Simulation summary

## La2Pt2I in P-6m2
r2SCANh results
computed band gap: 0.0 eV

## Ba2B6O13H4 in P21, monoclinic
r²SCAN results
computed band gap: 6.0 eV

## AlLaBaO4 in I4mm, tetragonal
HSE06 results
computed band gap: 4.2 eV

## Na2CaSbH in P4/mmm
HSE06 results
computed band gap: 1.1 eV

## GaGeS in R-3m, rhombohedral
HSE06+D3 results
computed band gap: 0.8 eV

## InKSbH in P3m1, trigonal
HSE06 results
computed band gap: 1.4 eV

## GaVO4 (gallium vanadate) in I-4, tetragonal
HSE06 results
computed band gap: 5.0 eV

## ZnAl2Se4 (zinc aluminum selenide) in I-4, tetragonal
HSE06 results
computed band gap: 3.3 eV
measured: band gap = 3.5 eV (single crystal, 298 K)

## Li3O2H2I in Pmmn, orthorhombic
HSE06 results
computed band gap: 4.5 eV

## VRbB2O6 in Pmn21, orthorhombic
r²SCAN results
computed band gap: 2.7 eV

## BaCuZnP2 in I-4m2
PBEsol results
computed band gap: 0.0 eV

## BaK4P2Se in I4/mcm, tetragonal
r2SCAN+rVV10 results
computed band gap: 0.4 eV

## aluminogermanate sodalite Al3Li4Ge3O12I
r²SCAN results
computed band gap: 3.9 eV

## CaAlSiN3 (CASN) in Cm, monoclinic
HSE06 results
computed band gap: 4.8 eV
measured: CaAlSiN3 (orthorhombic, Cmc21): band gap = 4.91 eV

## Al2CuKTe4 in Ama2, orthorhombic
HSE06 results
computed band gap: 1.6 eV

## PbBa7Cl16 in Fm-3m, cubic
HSE06 results
computed band gap: 5.9 eV

## NiK2S2 in Cmc21, orthorhombic
HSE06 results
computed band gap: 2.6 eV

## Zr2ReTc3 in R-3m
r²SCAN results
computed band gap: 0.0 eV

## CoLiKH5 in Amm2, orthorhombic
HSE06 results
computed band gap: 3.2 eV

## OsSbTe in P21/c, monoclinic
HSE06 results
computed band gap: 1.4 eV

## γ-lithium aluminum oxide
HSE06 results
computed band gap: 6.5 eV

## Th2ZnMgN4 in Pmc21, orthorhombic
HSE06 results
computed band gap: 1.4 eV

## InSe in R3m
HSE06+D3 results
computed band gap: 1.1 eV
measured: band gap = 1.35 eV (layered bulk crystal, polytype not specified, optical transmission)

## HgSO4 (mercuric sulfate) in P-42c, tetragonal
HSE06+D3 results
computed band gap: 3.7 eV
measured: HgSO4 (Pmn21): band gap = 4.13 eV (298 K, UV-Vis-NIR transmittance)